| Formula | Symmetry | Case | Functional | Remark | Highest-frequency Γ mode without LO–TO splitting [cm-1] | measured |
|---|---|---|---|---|---|---|
| tetragonal ZrHfN2 | P4/mmm, no. 123 | - | PW91 | without LO-TO splitting | 499 | - |
| orthorhombic CuPdLi | Imma, no. 74 | - | DFT-PBEsol | without LO-TO splitting | 351 | - |
| A15 IrTi3 | - | - | PET-MAD-S 1.6 (machine-learned potential) | without LO-TO splitting | 314 | - |
| ZnIn2Te4 | I-4 | - | DFT (LDA) | without LO-TO splitting | 192 | highest zone-centre phonon 171 cm⁻¹ (far-infrared reflectivity) |
| AlN | - | +2.4% [0001]/[1-100] shear strain | r2SCAN+D3(BJ)-ATM | without LO-TO splitting | 745 | AlN (F-43m): highest zone-centre phonon 646 cm⁻¹ (film, infrared spectroscopic ellipsometry) |
| cubic SiGe7 | P-43m, no. 215 | -1% isotropic strain within the (110) plane | MACE-MPA-0 (machine-learned potential) | without LO-TO splitting | 353 | - |
| orthorhombic Sn2Si2CGe3 | Amm2, no. 38 | - | PET-OMat-S (machine-learned potential) | without LO-TO splitting | 601 | - |
| GeBi2Te4 | - | isolated sheet | MACE-MPA-0 (machine-learned potential) | without LO-TO splitting | 166 | - |